Simulation summary

Crystal & Space group & Theory & Calculated band gap [eV] & observed \\
\hline
NbSeBr & P6$_3$mc & HSE06 & 1.2 & - \\
BaSiN$_2$ & Cmce & HSE06 & 4.1 & band gap 4.1 eV (powder, diffuse reflectance) \\
ZnSO$_4$ & I$\bar{4}$ & HSE06 & 6.7 & - \\
ZnGaSe$_2$ & P3m1 & DD-RSH-CAM with spin-orbit coupling & 1.9 & - \\
Li3AuN6 & P3m1, #156 & r2SCAN & 0.0 & - \\
Tl$_3$In$_3$TeS$_2$ & P31m & r2SCAN+rVV10 & 0.6 & - \\
Ca$_2$Rh$_3$Ga & R$\bar{3}$m & PBEsol & 0.0 & - \\
PbO & Ibam & HSE06 & 2.9 & PbO (P4/nmm): band gap 1.94 eV (300 K, optical absorption) \\
YCuTe$_2$ & P3m1 & HSE06 & 1.3 & YCuTe2 (low-temperature trigonal, P-3m1): band gap 0.6 eV (ceramic) \\
PbHfBr$_6$ & R$\bar{3}$ & G0W0 with spin-orbit coupling & 3.9 & - \\
CsPO$_3$ & P2$_1$/c & HSE06 & 7.3 & - \\
SbSeBr & Pnma & HSE06 & 1.9 & band gap 1.84 eV (SbSI type) \\